| compound | space group | case | measured | functional | remark | result |
|---|---|---|---|---|---|---|
| MoSi2-type Al₂Fe | - | - | - | r2SCAN | - | mean atomic volume 12.4 Å³ per atom |
| In₄TeSe₂S | Cm, No. 8 | - | - | r2SCAN+D3(BJ) | - | E_f -0.62 eV atom⁻¹ |
| YFrSe₂ | R-3m, No. 166 | -1.6% uniaxial strain along [11-20] | - | HSE06 | without LO-TO splitting | highest phonon wavenumber at q = 0 (without LO–TO splitting) 206 1/cm |
| IrTi₂ | I4/mmm, No. 139 | - | - | PBEsol | - | bulk modulus B 197 GPa |
| CaSb₂ (calcium diantimonide) | P2₁/m, No. 11 | - | - | r2SCAN-L | - | density of electronic states g(E) within roughly 0.4 eV on either side of the Fermi level 0.293 states/eV per atom |
| Cu2GeS3 | Imm2 | on the lattice of Cu2GeSe3 | unstrained Cu2GeS3 (Cc): band gap = 1.59 eV (exciton photoluminescence) | HSE06 | doubtful | calculated energy gap 0.24 eV |
| Y₄AsBiSb₂ | Cmmm, No. 65 | -1.2% biaxial strain in the (001) plane | - | MACE-MPA-0 (machine-learned potential) | - | strain energy per atom 3.044 meV/atom; average of the two in-plane principal stresses (tension taken as positive) -1.422 GPa |
| ZnRuTi₂ | P4/mmm, No. 123 | - | - | HSE06 | - | density of electronic states g(E) within roughly 0.4 eV on either side of the Fermi level 0.314 states/eV per atom |